crystal & space group & case & functional & theoretical Eg [eV] & expt. \\
\hline
Y4N3 & Pm-3m & - & r²SCAN & 0.00 & - \\
orthorhombic CaSiPAs & I212121, No. 24 & - & CAM-B3LYP & 4.40 & - \\
monoclinic SnCa2GeS4 & P2/m, No. 10 & - & GW (G0W0 from HSE06) & 2.04 & - \\
tetragonal Ge3Si2C & I-4m2, No. 119 & - & BEEF-vdW & 0.00 & - \\
RbCaAuS2 & Cmme & - & WC & 2.21 & - \\
ZnO & I4cm & - & DD-r2SCANH & 3.23 & ZnO (phase not stated): band gap = 3.37 eV (intrinsic ZnO) \\
corundum-type V2O3 & R-3c & +2.4% uniaxial strain along [0001] & LDA & 0.00 & unstrained V2O3 (phase not stated): band gap = 0.66 eV (low-temperature insulating phase) \\
orthorhombic AgCdAu6 & Cmmm, No. 65 & - & rev-vdW-DF2 & 0.00 & - \\
Mg4GaSn & P4/mmm & - & rVV10 & 0.00 & - \\
zinc-blende BeS & F-43m & - & DD-r2SCANH & 4.69 & band gap = 5.5 eV \\
trigonal Rh9V2Ti & P-3m1, No. 164 & - & HSE06 & 0.00 & - \\
Sc2B3N5 & Imm2 & - & TASK & 0.27 & - \\
hexagonal AuYGe & P63mc, No. 186 & - & r²SCAN & 0.00 & band gap = 0 eV (a metal, no gap) \\
HP-Bi2O3 & P31c, No. 159 & (10-10) in-plane biaxial strain of -1.6% & r2SCANh+SOC & 2.65 & unstrained Bi2O3 (α, P21/c): band gap = 2.84 eV (powder) \\
monoclinic Zn3PbSSe3 & Cm, No. 8 & - & GLLB-SC & 1.57 & - \\
monoclinic YInSc2N4 & P2/m, No. 10 & - & LDA & 0.70 & - \\
trigonal Mo2AlInO8 & P-3m1, No. 164 & - & vdW-DF2 & 3.16 & - \\
rhombohedral InLiS2 & R-3m, No. 166 & - & r²SCAN & 2.16 & InLiS2 (orthorhombic wurtzite-type (beta-NaFeO2 type), Pna21): band gap = 3.57 eV (single crystal, 300 K, optical absorption edge) \\
tetragonal TaFeO4 & I-4m2, No. 119 & (001) in-plane biaxial strain of -3.6% & HSE06 & 3.37 & - \\
trigonal Cu2ScCaSi2 & P-3m1, No. 164 & lattice parameters set to CaScCu2Ga2 values & HSE12 & 0.00 & - \\
Zn4Al3GaP4O4 & P1 & - & r²SCAN & 1.66 & - \\
tetragonal Ta3ZrSi4Te4 & I4mm, No. 107 & - & PBEsol & 0.00 & - \\
trigonal Mo2N & P-31m, No. 162 & - & BLYP & 0.00 & Mo2N (phase not stated): band gap = 0 eV (a metal, no gap) \\
tetragonal CuRuBaGe2 & I-4m2, No. 119 & - & revTPSS & 0.00 & - \\